First-principles data

cubic PbTiO3 (Pm-3m), cell parameters taken from BaTiO3
functional: DFT (PBEsol)
average nearest-neighbour interatomic distance: 2.151 Å
mean Pb-site bond distance (CN = 12): 2.809 Å

C15 ZrV2, (110) biaxial strain, ε = +1%
functional: SevenNet-l3i5 (machine-learned potential)
ΔE vs. the undeformed cell: 0.085 meV per atom
average of the two in-plane principal stresses (tension taken as positive): 0.047 GPa

AlBiFe2O6 (R3), +0.75% uniaxial strain along [0001]
functional: DFT (PBEsol)
volume: 10.8 A^3/atom

SrCaTi2O6 (I-42m), at 2 GPa
functional: DFT (PBEsol)
volume: 11.2 A^3/atom

BiVSe4 (P21/m), relaxed from P21
functional: DFT (PBEsol)
calculated smallest direct gap: 0.786 eV

GaYP2 (P3m1)
functional: DFT (PBE)
hole conductivity effective mass (directional harmonic mean): 1.566 m_e
second-order elastic constant C11: 76.92 GPa
second-order elastic constant C12: 34.30 GPa
second-order elastic constant C13: 43.67 GPa
second-order elastic constant C33: 108.0 GPa

Zr2S3Se, two-dimensional structure, in-plane strain: +1.6%, biaxial
functional: r2SCAN meta-GGA
remark: doubtful
electron band mass: 2.53 m_e

Ba2ZrTiO6 (P4/mmm)
functional: RPBE
calculated smallest direct gap: 2.224 eV

PdNi3 (P4/mmm)
functional: LDA (VWN)
near-Fermi-level density of states (DOS, window half-width ≈ 0.2 eV): 1.830 states/eV per atom
near-EF spin polarization: -76.69 %
maximum atom-resolved spin moment: 0.709 Bohr magnetons

Zr3V3C4 (P3m1)
functional: optB88-vdW
remark: doubtful: it includes the strain energy of another functional's geometry
formation enthalpy: -0.51 eV atom⁻¹

Li2VNbO6 (Amm2)
functional: MACE-MPA-0 (machine-learned potential)
volume: 14.0 A^3/atom

GdPtHgMg (F-43m)
functional: DFT (PBE)
net magnetization: 1.79 Bohr magnetons per atom

Si3C2Ge (Imm2)
functional: PBE+D3(BJ)
near-Fermi-level density of states (DOS, window half-width ≈ 0.2 eV): 0.131 states/eV per atom

CuGaW2O8 (P2), (001) biaxial strain, ε = +3%
functional: DFT (PBEsol)
volume: 11.0 A^3/atom

WMo2ReS8 (P3m1), (0001) biaxial strain, ε = +2%
functional: PBE+D3(BJ)
unit cell dimension a: 3.212 Å
unit-cell parameter c: 23.81 Å
ρ_calc: 6.390 g/cm3
average nearest-neighbour interatomic distance: 2.409 Å
shortest Re–X distance (X in the first shell): 2.387 Å
longest Re–X distance (X = first-shell neighbor): 2.390 Å

HfVSiGe (Pmm2), (001) biaxial strain, ε = +1.2%
functional: PET-MAD-S 1.6 (machine-learned potential)
remark: doubtful: it relaxed to a cell whose proportions differ from the given one's by over 8%
volume: 16.3 A^3/atom

SrHfRu4Si4 (C2/m), (010) biaxial strain, ε = -1.6%
functional: DFT (PBEsol)
near-Fermi-level density of states (DOS, window half-width ≈ 0.2 eV): 0.479 states/eV per atom
ΔE vs. the undeformed cell: 7.079 meV per atom
average of the two in-plane principal stresses (tension taken as positive): -4.388 GPa

rock-salt AgCl
functional: DFT (PBEsol)
volume: 20.2 A^3/atom
measured: volume 21.33 Å³/atom (diffraction)

L12 AuCu3 (Pm-3m), -1.6% biaxial strain in the (001) plane
functional: PET-OMat-S (machine-learned potential)
ΔE vs. the undeformed cell: 2.889 meV per atom
average of the two in-plane principal stresses (tension taken as positive): -2.271 GPa

ReIrCu2N6 (R-3)
functional: DFT (PBEsol)
unit cell dimension a: 5.085 Å
unit-cell parameter c: 13.53 Å
ρ_calc: 9.691 g/cm3
average nearest-neighbour interatomic distance: 1.950 Å
shortest Re–X distance (X in the first shell): 1.976 Å
longest Re–X distance (X = first-shell neighbor): 1.976 Å

HfSnS2Se2, two-dimensional structure, uniaxial strain of -1.5% in the sheet plane, transverse to the shortest primitive vector
functional: MACE-MPA-0 (machine-learned potential)
ΔE vs. the undeformed cell: 1.553 meV per atom
uniaxial stress (tension positive): -0.805 N/m

NiPSe3 (R-3)
functional: HSE06 hybrid DFT
remark: not the ground state
net magnetization: 0.40 Bohr magnetons per atom

Cu4In3AlO8 (P2/m), uniaxial [001] strain of -1%
functional: DFT (PBEsol)
volume: 12.7 A^3/atom

Ti5Nb2NiSi8 (Pm), (001) biaxial strain, ε = +1%
functional: DFT (PBEsol)
calculated band gap Eg: 0.00 eV

SnNbS2Se2 (P3m1)
functional: PBE+D3(BJ)
volume: 22.0 A^3/atom

SrTi3O6 (P4/mmm)
functional: r2SCAN+rVV10
volume: 11.4 A^3/atom

Ti4CrN5 (Immm)
functional: rSCAN
near-Fermi-level density of states (DOS, window half-width ≈ 0.2 eV): 0.374 states/eV per atom
near-EF spin polarization: -7.05 %
maximum atom-resolved spin moment: 2.474 Bohr magnetons

PbSiC2 (P3m1), (10-10) biaxial strain, ε = -1%
functional: DFT (PBE)
volume: 14.1 A^3/atom

NaCuTe (P4/nmm)
functional: HSE06 hybrid DFT
calculated smallest direct gap: 1.654 eV

Sr2ZrSnO6 (I4/m), +2% biaxial strain in the (110) plane, other dimensions held
functional: HSE06 hybrid DFT
calculated smallest direct gap: 5.568 eV

L12 AgPt3
functional: r2SCAN+rVV10
remark: doubtful
average band velocity magnitude at EF: 4.160 10⁵ m/s

GeTeO4 (Cmmm)
functional: DFT-LDA
calculated band gap Eg: 0.44 eV